Calculated properties

HISS run on monoclinic Pb₄ZrHf₃Y₄ (C2/m), with the lattice vectors of Y₄Hf₃ZrSb₄ finished: density of states within about 0.4 eV of the Fermi level = 0.868 states/eV per atom
PBEsol run on tetragonal Al₅P₂As₃ (I4̄m2) finished: lowest optical phonon at the zone centre (negative if imaginary) = 74.45 cm⁻¹, mean electronic relative permittivity = 9.008, long-wavelength refractive index (mean over directions) = 3.001
PBEsol run on Zn3CdBi2P2N8 (P1) finished: energy of formation = -0.1 eV/atom
GW (G0W0@r²SCAN) run on rhombohedral YKSSe (R3m) finished: theoretical smallest direct gap = 4.449 eV
HSE06 run on orthorhombic Nb₃SnC₂Ge₂ (Pmm2) finished: volume = 19 Å³/atom
SevenNet-0 (machine-learned potential) run on Y3Zn2In (P4/mmm) finished: elastic constant C44 = 19.00 GPa, Poisson's ratio (Hill average) = 0.375, longitudinal speed of sound in a polycrystal = 3.805 km/s, transverse speed of sound in a polycrystal = 1.701 km/s, elastic Debye temperature = 197.6 K
PBEsol run on orthorhombic SnMnBaSb (Cmcm) finished: net moment = 0.7 μB/atom
BEEF-vdW run on beta-YDS (C2/m) finished: volume = 13 Å³/atom; vs observed: volume = 12.91 Å³/atom (100 K, diffraction)